Calculated properties

ordered CdS0.4Se0.4Te0.2 (I-4m2) by r²SCANh => computed band gap 1.49 eV
RuCu2Al6 (Cmcm) by r²SCAN (remark: doubtful: it includes the strain energy of another functional's geometry) => energy of formation -0.25 eV per atom
TiNbRuAl (F-43m), at 5 GPa by rev-vdW-DF2 => density of states within about 0.2 eV of the Fermi level 1.262 states/eV per atom, mean Fermi velocity 2.554 10⁵ m/s
Be12Fe (I4/mmm), in the Be12Ti lattice by GGA-PBE => net moment 0.02 μB per atom
AlB2-type molybdenum diboride, -3% biaxial strain in (0001), no Poisson relaxation by GGA-PBEsol => lowest optical phonon at the zone centre (negative if imaginary) 355.5 cm⁻¹
mercury(II) phosphide (Hg3P2) (Ia-3) by MACE-MPA-0 (machine-learned potential) => energy of formation 0.25 eV per atom
α-GeSe (Pnma) by HSE => computed band gap 1.38 eV [experiment: band gap = 1.0 eV (single crystal, optical absorption)]
PbTiO2Se (P4mm) by GGA-PBEsol => elastic Debye temperature 292.6 K
rock-salt hafnium monocarbide (Fm-3m) by GGA-PBEsol => Poisson's ratio (Hill average) 0.196, longitudinal speed of sound in a polycrystal 6.306 km/s, transverse speed of sound in a polycrystal 3.878 km/s, elastic Debye temperature 553.3 K [experiment: Poisson's ratio = 0.18 (cubic), Debye temperature = 553 K (from elastic constants, per gram-atom basis, average or preferred value)]
Cu2CdSnO4 (P4mm) by rVV10 => lattice constant a 3.879 Å, lattice constant c 7.746 Å, density 6.015 g/cm³, mean distance to the nearest neighbour 2.046 Å
PdNiGe2 (P21/m), -1.5% biaxial strain in the (001) plane by DFT-LDA => density of states within about 0.2 eV of the Fermi level 0.335 states/eV per atom, energy relative to the unstrained cell 4.428 meV/atom, mean in-plane stress, positive in tension -3.215 GPa
ordered Sn0.5Si0.5O2 (P21) by r²SCAN (remark: doubtful: it includes the strain energy of another functional's geometry) => energy of formation -2.22 eV per atom
TlMnGeO4 (Pnma) by r²SCAN => largest spin moment on one atom 4.520 μB
platinum(IV) sulfide (PtS2), isolated sheet, biaxially strained in plane by +4.8% by DFT-LDA => electron affinity 5.00 eV
Sr2AlMnO5F (Pmmm) by GGA-PBEsol (remark: not the ground state) => energy of formation -2.79 eV per atom
ordered Al0.5In0.5Sb (P-4m2), uniaxial strain ∥ [001]: +1.5% by DFT-LDA => lattice constant a 4.428 Å, lattice constant c 6.374 Å, density 5.119 g/cm³, mean distance to the nearest neighbour 2.701 Å, shortest distance from Al to its first shell of neighbours 2.673 Å, longest distance from Al to its first shell of neighbours 2.673 Å